Computed values

monoclinic Cd3TeO6 (P2_1/c), +2% biaxial strain in the (001) plane, other dimensions held
functional: RPBE
theoretical band-gap energy: 0.46 eV

WSeTe, freestanding sheet
functional: HSE06@PBE
theoretical band-gap energy: 1.76 eV

cubic CuAl2 (Fm-3m), at 20 GPa
functional: DFT (PBEsol)
volume per atom: 13.7 Å^3/atom
experiment: CuAl2 (I4/mcm) at ambient pressure: volume = 14.96 Å³/atom (diffraction)

LuCoGa5 (P4/mmm)
functional: DFT (PBE)
DOS near EF (about ±0.2 eV): 0.302 states/eV per atom

monoclinic MoTi3Si3Ge (Pm), -2% uniaxial strain along [100]
functional: DFT (PBEsol)
remark: doubtful: it relaxed to a cell whose proportions differ from the given one's by over 8%
DOS near EF (about ±0.2 eV): 0.586 states/eV per atom
strain energy per atom: 3.132 meV/atom
uniaxial stress σ (positive in tension): -3.290 GPa

hcp Hf (P6_3/mmc)
functional: DFT (r2SCAN)
DOS near EF (about ±0.2 eV): 0.658 states/eV per atom
Fermi velocity averaged over the Fermi surface: 4.650 10⁵ m/s

InGa2Al2P5 (R3m), -3% biaxial strain in the (11-20) plane
functional: DFT (PBEsol)
direction-averaged hole mass mh (harmonic mean): 0.307 m0
strain energy per atom: 20.69 meV/atom
average in-plane stress (tensile positive): -5.196 GPa

ZrSi2N4 (Cc)
functional: PET-OMAD-S (machine-learned potential)
formation energy per atom: -1.24 eV per atom

monoclinic ZnCd3Se4 (Pm), +0.8% uniaxial strain along [100]
functional: Stillinger-Weber (force field)
strain energy per atom: 0.484 meV/atom
uniaxial stress σ (positive in tension): 0.722 GPa

monoclinic Bi2Sn4Cu5Au (Cm), -2.25% biaxial strain in the (001) plane, other dimensions held
functional: DFT (PBEsol)
theoretical band-gap energy: 0.00 eV

rhombohedral ZrHfAl4C5 (R3m), -1% biaxial strain in the (0001) plane
functional: DFT (PBEsol)
volume per atom: 11.6 Å^3/atom

TiSi3C4 (P-4m2), +1.2% uniaxial strain along [001]
functional: DFT (LDA)
theoretical band-gap energy: 0.98 eV